BaBe3O4 in P-62c
functional: r²SCAN
cell volume per atom: 10.8 Å^3/atom

cubic rubidium lithium zirconium fluoride (RbLiZrF6) in F-43m, no. 216
functional: PBE
cell volume per atom: 16.5 Å^3/atom

trigonal As2S3 in P31m, no. 157
functional: vdW-DF-cx
cell volume per atom: 25.5 Å^3/atom
measured: As2S3 (P21/c): volume = 23.14 Å³/atom (diffraction)

tetragonal yttrium silver silicide (YAg2Si2) in I4/mmm, no. 139
functional: r²SCAN
cell volume per atom: 18.4 Å^3/atom

tetragonal Rb2HgCl2F2 in I4/mmm, no. 139
functional: r²SCAN
cell volume per atom: 25.0 Å^3/atom

Li2MoSn6 in I4/m
functional: r²SCAN
cell volume per atom: 21.9 Å^3/atom

orthorhombic VCoPt intermetallic in Imm2, no. 44
functional: r²SCAN
cell volume per atom: 13.1 Å^3/atom

tetragonal V2Pt intermetallic in I4/mmm, no. 139
functional: r²SCAN
cell volume per atom: 14.1 Å^3/atom

BiInTe3 in P3m1
functional: rev-vdW-DF2
cell volume per atom: 36.6 Å^3/atom

LaB3O6 in P21
functional: r²SCAN
cell volume per atom: 9.0 Å^3/atom
measured: LaB3O6 (C2/c): volume = 10.53 Å³/atom (diffraction)

hexagonal cesium niobium chloride (CsNbCl3) in P-6m2, no. 187
functional: r2SCAN+rVV10
cell volume per atom: 27.1 Å^3/atom

hexagonal cesium chromium fluoride (CsCrF4) in P-62m, no. 189
functional: r²SCAN
cell volume per atom: 17.2 Å^3/atom
measured: volume = 17.28 Å³/atom (293 K, diffraction)

monoclinic strontium calcium nitride (Sr2CaN6) in C2/m, no. 12
functional: PBE
cell volume per atom: 14.6 Å^3/atom

FePO4 in I-4
functional: r2SCAN+U
cell volume per atom: 16.6 Å^3/atom
measured: FePO4 (P3121): volume = 13.73 Å³/atom (diffraction)

hexagonal zirconium tantalum silicide (Zr3Ta2Si3) in P63/mcm, no. 193
functional: PBE
cell volume per atom: 17.9 Å^3/atom

CaSmNiFeO6 in Pc
functional: r2SCAN+U
cell volume per atom: 10.9 Å^3/atom

hexagonal Sc8Rh intermetallic in P-62m, no. 189
functional: PBE
cell volume per atom: 22.9 Å^3/atom

tetragonal cesium gallium selenide (CsGaSe2) in I-4m2, no. 119
functional: HSEsol
cell volume per atom: 28.5 Å^3/atom

rhombohedral uranium tantalum nitride (UTa4N5) in R-3m, no. 166
functional: r²SCAN
cell volume per atom: 11.3 Å^3/atom

orthorhombic scandium ruthenium carbide (Sc3RuC4) in Immm, no. 71
functional: r²SCAN
cell volume per atom: 11.5 Å^3/atom
measured: volume = 11.51 Å³/atom (293 K, diffraction)

hexagonal FeCo4 intermetallic in P63/mmc, no. 194
functional: r²SCAN
cell volume per atom: 11.0 Å^3/atom

rhombohedral lithium aluminum fluoride (Li3AlF6) in R3, no. 146
functional: HSE06
cell volume per atom: 9.4 Å^3/atom

tetragonal lanthanum magnesium platinum silicide (LaMgPt2Si) in P4/nmm, no. 129
functional: PBE
cell volume per atom: 20.1 Å^3/atom

Heusler YPd2Sn
functional: r²SCAN
cell volume per atom: 19.3 Å^3/atom
measured: volume = 18.96 Å³/atom (diffraction)

monoclinic bismuth magnesium mercury sulfide (Bi2MgHgS5) in C2/m, no. 12
functional: r²SCAN
cell volume per atom: 24.3 Å^3/atom

cubic Co3Rh4Ga intermetallic in Im-3m, no. 229
functional: r²SCAN
cell volume per atom: 13.2 Å^3/atom

Tl5Ag9Se6 in P312
functional: PBE
cell volume per atom: 25.4 Å^3/atom

orthorhombic lithium chromium technetium oxide (LiCrTcO4) in Imm2, no. 44
functional: r2SCAN+U
cell volume per atom: 10.4 Å^3/atom

Na5Cu4O9 in P-1
functional: r²SCAN
cell volume per atom: 10.8 Å^3/atom

Ti2FeH2 in I4/mmm
functional: PBE
cell volume per atom: 9.5 Å^3/atom

monoclinic cesium sodium actinium iodide (Cs2NaAcI6) in C2/m, no. 12
functional: r2SCAN+rVV10
cell volume per atom: 47.7 Å^3/atom

hexagonal titanium indium boride (Ti2InB) in P63/mmc, no. 194
functional: r²SCAN
cell volume per atom: 16.2 Å^3/atom